{"compound": "Cr₃Mn₃O₈", "space_group": "No. 2", "method": "PBE+U", "cell length a [Å]": 6.015, "length of lattice vector b [Å]": 6.050, "lattice parameter c [Å]": 6.076}
{"compound": "Bi2RuFeO6", "space_group": "R3", "method": "DFT-PBEsol", "cell length a [Å]": 5.618, "lattice parameter c [Å]": 13.29, "mass per unit volume [g/cm^3]": 9.200, "nearest-neighbor distance averaged over all atoms [Å]": 2.069, "distance from ruthenium to the closest atom in its first coordination shell [Å]": 2.020, "first-shell Ru bond distance (max.) [Å]": 2.025}
{"compound": "HfZrMo2N4", "space_group": "P-6m2", "system": "+2% biaxial strain in the (0001) plane", "method": "DFT-PBE", "cell length a [Å]": 3.024, "lattice parameter c [Å]": 23.16, "mass per unit volume [g/cm^3]": 9.377, "nearest-neighbor distance averaged over all atoms [Å]": 2.230, "distance from hafnium to the closest atom in its first coordination shell [Å]": 2.325, "first-shell Hf bond distance (max.) [Å]": 2.327}
{"compound": "δ-WN", "space_group": "P-6m2", "system": "-1.5% uniaxial strain along [11-20]", "method": "DFT-PBE", "cell length a [Å]": 2.861, "lattice parameter c [Å]": 2.919, "mass per unit volume [g/cm^3]": 16.01, "nearest-neighbor distance averaged over all atoms [Å]": 2.196, "distance from tungsten to the closest atom in its first coordination shell [Å]": 2.196, "first-shell W bond distance (max.) [Å]": 2.206, "measured": "unstrained WN (delta, hexagonal, P-6m2): a = 2.893, c = 2.826 Å; unstrained WN (hexagonal, P-6m2): density = 15940 kg/m³"}
{"compound": "ordered W₀.₂₅Mo₀.₇₅Te₂", "space_group": "No. 6", "system": "P = 4 GPa", "method": "PBE+D3(BJ)", "cell length a [Å]": 6.246, "length of lattice vector b [Å]": 3.421, "lattice parameter c [Å]": 12.81, "mass per unit volume [g/cm^3]": 9.092, "nearest-neighbor distance averaged over all atoms [Å]": 2.706, "distance from tungsten to the closest atom in its first coordination shell [Å]": 2.686}
{"compound": "MgSiNSb", "space_group": "P3m1", "system": "-1% uniaxial strain along [0001]", "method": "DFT-PBEsol", "cell length a [Å]": 3.758, "lattice parameter c [Å]": 6.348, "mass per unit volume [g/cm^3]": 4.024, "nearest-neighbor distance averaged over all atoms [Å]": 2.039, "distance from nitrogen to the closest atom in its first coordination shell [Å]": 1.707, "first-shell N bond distance (max.) [Å]": 1.707}
{"compound": "Ag₂S₄SnZn", "space_group": "No. 121", "system": "+0.75% isotropic strain within the (110) plane", "method": "DFT-PBEsol", "cell length a [Å]": 5.474, "lattice parameter c [Å]": 11.97, "mass per unit volume [g/cm^3]": 4.891, "nearest-neighbor distance averaged over all atoms [Å]": 2.396, "distance from zinc to the closest atom in its first coordination shell [Å]": 2.343, "first-shell Zn bond distance (max.) [Å]": 2.354, "measured": "unstrained Ag2S4SnZn (pirquitasite, I-4): density = 4.822 g/cm³ (calculated from X-ray cell, X-ray diffraction); unstrained Ag2S4SnZn (pirquitasite, stannite type, I-42m): a = 5.786, c = 10.829 Å"}
{"compound": "BiCd₂", "space_group": "No. 194", "system": "P = 6 GPa", "method": "DFT-PBE", "cell length a [Å]": 5.251, "lattice parameter c [Å]": 6.054, "mass per unit volume [g/cm^3]": 9.964, "nearest-neighbor distance averaged over all atoms [Å]": 3.027}
{"compound": "ScSi₂V", "space_group": "No. 31", "method": "DFT-PBE", "cell length a [Å]": 3.620, "length of lattice vector b [Å]": 6.755, "lattice parameter c [Å]": 5.053, "mass per unit volume [g/cm^3]": 4.087, "nearest-neighbor distance averaged over all atoms [Å]": 2.488, "distance from silicon to the closest atom in its first coordination shell [Å]": 2.401}
{"compound": "Ag3Sb", "space_group": "Pmmn", "system": "+1% biaxial strain in the (010) plane", "method": "DFT-PBEsol", "cell length a [Å]": 4.845, "length of lattice vector b [Å]": 5.850, "lattice parameter c [Å]": 5.304, "mass per unit volume [g/cm^3]": 9.838, "nearest-neighbor distance averaged over all atoms [Å]": 2.916, "distance from antimony to the closest atom in its first coordination shell [Å]": 2.926, "measured": "Ag3Sb (Pmmn): a = 4.85, b = 5.99, c = 5.24 Å (diffraction, on the paper's own axes); Ag3Sb (dyscrasite, Pmm2): density = 9.712 g/cm³ (measured on natural mineral)"}
{"compound": "Nb₄Ru₇Ta₃", "space_group": "No. 99", "system": "+0.75% isotropic strain within the (001) plane", "method": "DFT-PBE", "cell length a [Å]": 3.083, "lattice parameter c [Å]": 23.78, "mass per unit volume [g/cm^3]": 11.92, "nearest-neighbor distance averaged over all atoms [Å]": 2.721, "distance from ruthenium to the closest atom in its first coordination shell [Å]": 2.664, "first-shell Ru bond distance (max.) [Å]": 3.231}
{"compound": "ordered ZnS₀.₅Te₀.₅", "space_group": "No. 156", "system": "-2.25% [11̄00] uniaxial strain", "method": "DFT-PBEsol", "cell length a [Å]": 3.982, "lattice parameter c [Å]": 19.94, "mass per unit volume [g/cm^3]": 5.202, "nearest-neighbor distance averaged over all atoms [Å]": 2.403, "distance from sulfur to the closest atom in its first coordination shell [Å]": 2.300, "first-shell S bond distance (max.) [Å]": 2.418}